DFT results

[the Boltzmann equation for a metal (r²SCAN, scaled by Ziman's formula, with PBEsol's spin-orbit correction)] TaMo7 [#71]: ρ_ph(77 K) from Ziman's resistivity formula = 0.70 μΩ cm
[HSE06] Ca3Al3N5 [#2]: ΔH_f = -1.2 eV per atom
[HSE06, on the structure from r²SCAN] BaAg(SO4)2 [#12]: electronic dielectric constant = 3.11
[r2SCAN] GdCo2B2 [#139]: V/N = 12 Å3/atom
[PBEsol] Sc2Rh3Ge5 [#15]: shear elastic modulus = 46 GPa, E-modulus = 126 GPa
[r2SCAN] AgIn3As2Se2 [#115]: net spin moment = 0.0 μ_B/atom
[r2SCAN] MgTaN2(0 0 1) surface [#141]: work function φ = 2.6 eV
[HSE06+D3] 3R-ZrCl2 [#160]: V/N = 20 Å3/atom; vs experimental value: volume = 21.33 Å³/atom (diffraction)
[HSE06] Mg2GeSiN4 [#31]: computed smallest direct gap = 3.97 eV
[strained cells' levels (r²SCAN, without spin-orbit coupling)] SbS2 [#4]: valence-band deformation potential = 1.8 eV
[r²SCAN+DMFT at 600 K with a fixed double counting] Fe5Zn4 [#139]: relative resistivity variation (assumed scattering rate 1/τ → 0.1/τ) = 4 %, thermoelectric power factor S²σ of the paramagnetic phase at 600 K from DMFT = 0.2 μW/(cm K²), electronic thermal conductivity κ_e in the paramagnetic state at 600 K from DMFT = 11.2 W m⁻¹ K⁻¹
[PBEsol] Nb4Cr2Si5 [Ibam], (010) surface, no spin: surface energy = 2.2 J/m^2
[r2SCAN] NiCu2Zn [P4/mmm]: absolute ratio of negative- to positive-Grüneisen mode contributions to thermal expansion at 300 K, calculated with r²SCAN = 0.00 %, orientationally averaged coefficient of linear thermal expansion α_L at 300 K from fully quasiharmonic r²SCAN calculations = 15.1 ×10⁻⁶ K⁻¹, r2SCAN mismatch in average coefficient of linear thermal expansion at 300 K against a target of 21 × 10⁻⁶/K = 7.1 ×10⁻⁶ K⁻¹
[r2SCAN] TiAl3-type VPt3: V/N = 15 Å3/atom; vs experimental value: volume = 14.58 Å³/atom (diffraction)
[r²SCAN+rVV10] TlBi2Te [#123]: V/N = 33 Å3/atom
[r²SCAN+rVV10] PdTeI2(1 -1 0) surface [#2] (remark: perhaps lowered by a distortion): surface energy = 0.3 J/m^2
[r²SCAN+rVV10] ZnInGaTe4 [#82]: V/N = 32 Å3/atom
[r2SCAN] Sn6SiO8 [#186]: net spin moment = 0.0 μ_B/atom
[r2SCAN] Sr2Zn3 [#63]: r2SCAN electron-phonon resistivity at 300 K in the lowest-resistivity direction, including any SOC correction = 27.67 μΩ cm
[HSE06] SrLaAl3O7 [#35]: computed smallest direct gap = 6.27 eV
[PBEsol] MnB4 [#58]: highest spin polarisation of the phonon-limited conductivity along any direction = 0.00 %, abs(mean current spin polarization), e–ph scattering only = 0.00 %, phonon-limited electrical resistivity at 300 K in the lowest-resistivity direction = 21.48 μΩ cm
[phonons alone in r²SCAN, at 300 K] PrNi2B2C [I4/mmm]: electron MFP at 300 K (r²SCAN, incl. SOC correction if any) = 7.9 nm, ρ_ph(300 K) = 16.40 μΩ cm; vs experimental value: resistivity = 33 μΩ cm (single crystal, in the basal plane, 295 K, dc four-probe)
[r2SCAN] tetragonal spinel ZnMn2O4: largest atomic magnetic moment = 3.24 Bohr magnetons, μ_0M_s = 0.00 T, energy advantage of parallel spin alignment over the best alternative arrangement = -68 meV per magnetic atom
[r²SCAN+rVV10] TiW2O8 [#12]: ΔH_f = -2.5 eV per atom